DFT results

According to r²SCAN, SnPbGe<sub>10</sub>S<sub>2</sub>Se<sub>10</sub> (#8) has a mean atomic volume of 24.2 A^3/atom.
At the MACE-MPA-0 (machine-learned potential) level, ordered Hf<sub>0.25</sub>Zr<sub>0.75</sub>O<sub>2</sub> (#89) (remark: doubtful: the cell and its end members may not have kept one structure) shows a formation energy referenced to the P4/nbm phases of ZrO<sub>2</sub> and HfO<sub>2</sub> of 3.270 meV/atom.
According to GGA-PBEsol, LiAuH<sub>2</sub> (#166) has a lowest q = 0 optical phonon frequency ν<sub>opt</sub> (minus sign if imaginary) of 238.7 cm⁻¹.
According to rev-vdW-DF2, a sheet of Al2Si2P3Br3 (P31m) (3 layers) has a cleavage energy of 0.27 J/m².
At the r²SCAN level, Nb2Mo2CN3 (P2/m) shows a cell length a of 5.102 Å, a b of 2.946 Å and a cell length c of 5.519 Å.
According to MGGAC, an isolated sheet of GaS<sub>2</sub> (#2) (2 layers) has an EA of 3.58 eV.
At the HSE06 level, ordered Ta<sub>0.5</sub>Nb<sub>0.5</sub>Ni (#74) shows a density of states N(E) averaged over approximately E<sub>F</sub> ± 0.4 eV of 0.452 states/eV per atom, a Voigt–Reuss–Hill shear modulus of 87.76 GPa, an E<sub>VRH</sub> of 232.4 GPa, a maximum phonon frequency at Γ (simulation cell) of 249.8 cm⁻¹, a formation energy referenced to the P4/nmm phases of TaNi and NbNi of -0.733 meV/atom and a ν (Hill average) of 0.324.
At the r2SCAN+rVV10 level, Cu<sub>2</sub>MoSe<sub>4</sub> (#111) shows a cell length a of 5.507 Å, a cell length c of 5.485 Å, a mass density of 5.381 g/cm3, an average distance from each atom to its closest neighbor of 2.375 Å and a mean layer spacing of 5.485 Å.
At the r²SCAN level, Cs<sub>3</sub>ScF<sub>6</sub> (#225) shows a mean atomic volume of 22.3 A^3/atom.
At the r²SCAN level, the MnAl<sub>3</sub>(100) surface (#136) (15.5 Å film) shows a net spin moment of 0.43 μB/atom.
Measurements on BiBr (C2/m) find a band gap of 0.22 eV (infrared absorption at room temperature). According to GW (G0W0 from r2SCAN), BiBr (P-1) has a calculated largest gap near E<sub>F</sub> of 1.198 eV and a calculated energy separation between the highest filled and lowest empty states of 1.198 eV.
In the lab, NiTiO3 (R-3) shows an ordered moment of 2.2 μB (trigonal, for Ni, 4.2 K). According to r2SCAN+rVV10, ilmenite NiTiO<sub>3</sub> (remark: not the ground state) has a maximum atom-resolved spin moment of 1.657 μB.
According to GGA-PBEsol, Cl substituting for S (next to 1 Re and 2 W) in a sheet of TaWReS6 (1 in 30) (remark: doubtful) has a VBM depth below vacuum of 4.86 eV.
According to r²SCAN, the Pd<sub>7</sub>CuAs<sub>2</sub>(100) surface (#139) (7.9 Å film) has a vacuum work function of 4.65 eV.
According to r²SCAN, TaNi<sub>2</sub>Al<sub>5</sub> (#139) has a density of states N(E) averaged over approximately E<sub>F</sub> ± 0.2 eV of 0.263 states/eV per atom.
According to r²SCAN, a neutral Nb-on-Co antisite (site 4 of 4) in Mg3NbCo8 (P3m1) (36-atom cell, from the pure elements) has a formation energy E<sub>f</sub> of 0.82 eV.
At the r2SCAN+rVV10 level, the FeZn<sub>2</sub>(001) surface (#63) (10.5 Å film) shows a calculated energy gap of 0.00 eV.
According to r²SCAN, the (101) surface of Nb4GaSb2 (I4/mcm) (4.5 Å film) has an average distance from each atom to its closest neighbor of 2.650 Å, a film thickness (nucleus to nucleus) of 3.700 Å and a minimum interatomic distance of 2.429 Å.
According to HSE12s, the HfAu<sub>4</sub>Ga(100) surface (#65) (7.3 Å film) has a density of states N(E) averaged over approximately E<sub>F</sub> ± 0.2 eV of 0.418 states/eV per atom.
At the HSE06 level, the ordered Bi<sub>2</sub>Se<sub>0.5</sub>Te<sub>2.5</sub>(010) surface (#12) (6.5 Å film) (remark: doubtful: it includes the strain energy of another functional's geometry) shows a surface energy of 0.37 J/m².
According to r2SCAN+SOC, a neutral Sn vacancy (site 1 of 3) in PbSnS2 (C2/m) (48-atom cell, from the pure elements) (remark: doubtful: it includes the strain energy of another functional's geometry) has a formation energy E<sub>f</sub> of 0.61 eV.
According to GGA-PBEsol, SrPd<sub>4</sub>Bi<sub>2</sub> (#136) has a C33 of 162.7 GPa, a C44 of 37.80 GPa, a ν (Hill average) of 0.367, a longitudinal sound speed in the polycrystalline material of 3.588 km s⁻¹, a polycrystalline transverse sound velocity of 1.645 km s⁻¹ and a Θ<sub>D</sub> (elastic) of 200.8 K.
At the r²SCAN level, Si substituting for Al (site 1 of 3) in In5Al3As8 (R3m) (1 in 9) shows a calculated largest gap near E<sub>F</sub> of 0.404 eV and a calculated energy separation between the highest filled and lowest empty states of 0.000 eV.
At the GGA-PBEsol level, Cd<sub>3</sub>Zn<sub>3</sub>S<sub>2</sub>Te<sub>4</sub> (#6) (remark: doubtful: the gap is so narrow that the bands may be inverted) shows a CBM effective mass of 0.06 mₑ.